DFT results

We ran r²SCANh on delta-titanium nitride and found that its net spin moment is 0.00 μ_B/atom. When marcasite-type iron diselenide is calculated with B3LYP, the net spin moment is 0.00 μ_B/atom. When schafarzikite (FeSb2O4) is calculated with revPBE+D3 (remark: D3 may have made this false; in its own antiferromagnetic order), the net spin moment is 0.00 μ_B/atom. When CsCl-type HfCo is calculated with GGA-PBE (remark: in its own antiferromagnetic order), the net spin moment is 0.00 μ_B/atom. Measurements on Cs2AgF4 (Cmce) find a saturation moment per atom of 0.1143 μB (K2NiF4-type layered perovskite, powder, 5 K, field-magnetization scan). We ran BEEF-vdW on cesium silver fluoride (Cs2AgF4) (space group Cmce) and found that its net spin moment is 0.14 μ_B/atom. When GdAl2 (Fd-3m) is measured, the saturation moment per atom is 2.32 μB (C15). We ran PBE+D3 on GdAl2 (space group Fd-3m) and found that its net spin moment is 2.47 μ_B/atom. When rhombohedral samarium is calculated with rev-vdW-DF2 (remark: 4f moments left out), the net spin moment is 0.00 μ_B/atom. When Sr2CuO2Cl2 (strontium copper oxychloride) (space group I4/mmm) is calculated with revPBE+D3, the net spin moment is 0.00 μ_B/atom. When the Tm-Pt compound TmPt3 (space group Pm-3m) is calculated with HSE (remark: 4f moments left out), the net spin moment is 0.05 μ_B/atom. We ran MS2 on Mo2S3 (molybdenum sesquisulfide) (space group P21/m) and found that its net spin moment is 0.03 μ_B/atom. When A15 Ti3Ir (space group Pm-3n) is calculated with r²SCAN, the net spin moment is 0.09 μ_B/atom. Measurements on YTiO3 (Pnma) find a saturation moment per atom of 0.168 μB (orthorhombic GdFeO3-type perovskite, single crystal, 5 K, SQUID magnetometry). We ran revTPSS on perovskite YTiO3 (space group Pnma) and found that its net spin moment is 0.20 μ_B/atom. When ZnCr2S4 (Fd-3m) is measured, the saturation moment per atom is 0.8571 μB (single crystal, in a saturating field, 1.5 K, pulsed-field magnetisation). We ran PBE+D3 on spinel zinc thiochromite (remark: D3 may have made this false; in its own antiferromagnetic order) and found that its net spin moment is 0.00 μ_B/atom. We ran RPBE on T′-neodymium cuprate (remark: 4f moments left out) and found that its net spin moment is 0.00 μ_B/atom. We ran PBE+D3 on cubic perovskite TlMnCl3 (space group Pm-3m) (remark: D3 may have made this false; in its own antiferromagnetic order) and found that its net spin moment is 0.00 μ_B/atom. Experiment gives CoCr2O4 (Fd-3m) a saturation moment per atom of 0.0257 μB (spinel). We ran B3LYP on spinel cobalt chromite and found that its net spin moment is 0.43 μ_B/atom.